Computed values

crystal & symmetry & system & experiment & method & remark & theoretical bandgap energy [eV] \\
\hline
WO2 & P42/mnm & on the lattice of ZrO2 & - & PBEsol & - & 0.00 \\
MgZnSe$_{2}$ & P3m1, trigonal & - & - & PBE & - & 1.56 \\
AlBiO4 & P3221 & - & - & PBE+D3(BJ) & - & 1.31 \\
SbB$_{5}$N$_{6}$ & Amm2, orthorhombic & - & - & PBE+D3 & - & 0.00 \\
rocksalt rubidium bromide & Fm$\bar{3}$m, cubic & - & band gap 7.2 eV & revTPSS & - & 4.68 \\
SrMnP$_{2}$ & P4/nmm, tetragonal & - & - & PBE & not the ground state & 0.00 \\
Mn$_{3}$Co$_{2}$Ni & P4/mmm, tetragonal & - & - & PW91 & - & 0.00 \\
Sn$_{3}$Si$_{3}$N$_{8}$ & Pm, monoclinic & (010) plane strained biaxially by +2.4%, remaining dimensions unchanged & - & r2SCAN & - & 1.55 \\